When the Ru_Sn defect in ilmenite cadmium metastannate [No. 148] (substitution level 1/8) is calculated with r2SCAN, the cell length a is 5.477 Å, the c lattice constant is 15.04 Å, the average distance from the impurity site to the 6 nearest atoms is 2.017 Å and the ΔV_atom/V_atom is -0.647 %. We ran PBEsol on the Sr_Eu defect in EuPt4In [No. 216] (substitution level 1/4) and found that its cell length a is 7.591 Å, its average distance from the impurity site to the 16 nearest atoms is 3.199 Å and its ΔV_atom/V_atom is 0.475 %. When HfCuZn [P31m] is calculated with r2SCAN, the cell length a is 6.748 Å and the c lattice constant is 3.562 Å. We ran r2SCAN on TiAu2Cu [No. 123] and found that its cell length a is 3.014 Å and its c lattice constant is 6.912 Å. We ran r2SCAN on MnBiS2Br [No. 12] (remark: not the ground state) and found that its cell length a is 12.73 Å, its cell length b is 3.937 Å and its c lattice constant is 9.528 Å. As measured, it has a = 12.767, b = 3.947, c = 9.574 Å (on the paper's own axes). When Cd substituting for Al (next to 6 Al, 4 Ni and 4 Ru) in RuRhNiAl3 [P4mm] (1 in 12) is calculated with r2SCAN, the cell length a is 2.994 Å, the c lattice constant is 8.715 Å, the average distance from the impurity site to the 14 nearest atoms is 2.771 Å and the ΔV_atom/V_atom is 1.902 %. We ran r2SCAN on Sb substituting for Ge (site 3 of 4) in Ge5Si3 [Amm2] (1 in 20) and found that its cell length a is 3.964 Å, its cell length b is 7.918 Å, its c lattice constant is 11.21 Å, its average distance from the impurity site to the 4 nearest atoms is 2.600 Å and its ΔV_atom/V_atom is 1.388 %. When PbGeO4 [No. 30] is calculated with r2SCAN (remark: doubtful: two programs disagree under PBEsol), the cell length a is 5.104 Å. When the Mn_Ta defect in tantalum tetratelluride (TaTe4) [No. 15] (substitution level 1/6) is calculated with PBEsol, the cell length a is 9.207 Å, the cell length b is 9.208 Å, the c lattice constant is 6.814 Å, the average distance from the impurity site to the 8 nearest atoms is 2.827 Å and the ΔV_atom/V_atom is 0.427 %. When the In_Pb defect in CsNaPbF6 [No. 149] (16.7% In doping) is calculated with r2SCAN, the cell length a is 5.928 Å, the c lattice constant is 6.277 Å, the average distance from the impurity site to the 6 nearest atoms is 2.063 Å and the ΔV_atom/V_atom is -0.581 %. When Cd4Hg3S6Se [No. 160] is calculated with r2SCAN, the cell length a is 4.197 Å and the c lattice constant is 71.94 Å. We ran PBEsol on the Fe_Sn defect in Mn2CoSn [No. 216] (12.5% Fe doping) (remark: doubtful) and found that its cell length a is 5.880 Å, its average distance from the impurity site to the 8 nearest atoms is 2.384 Å and its ΔV_atom/V_atom is -1.883 %. We ran PBEsol on Sr2UCu2S5 [C2/m] and found that its cell length a is 12.88 Å, its cell length b is 3.905 Å and its c lattice constant is 9.163 Å. We ran r2SCAN on the P_Se defect (next to 3 Cu and 1 Hf) in Cu2HfSe2Te [No. 2] (substitution level 1/8) and found that its cell length a is 3.914 Å, its cell length b is 7.176 Å, its c lattice constant is 10.14 Å, its average distance from the impurity site to the 4 nearest atoms is 2.322 Å and its ΔV_atom/V_atom is -1.021 %. We ran r2SCAN on Y2CrPt3Si4 [P-4m2] and found that its cell length a is 4.081 Å and its c lattice constant is 10.24 Å. We ran r2SCAN on the Ag_Cu defect (4-fold site) in Y2Cu2O5 [No. 62] (substitution level 1/8) and found that its cell length a is 6.219 Å, its cell length b is 11.20 Å, its c lattice constant is 7.125 Å, its average distance from the impurity site to the 4 nearest atoms is 2.251 Å and its ΔV_atom/V_atom is 0.612 %.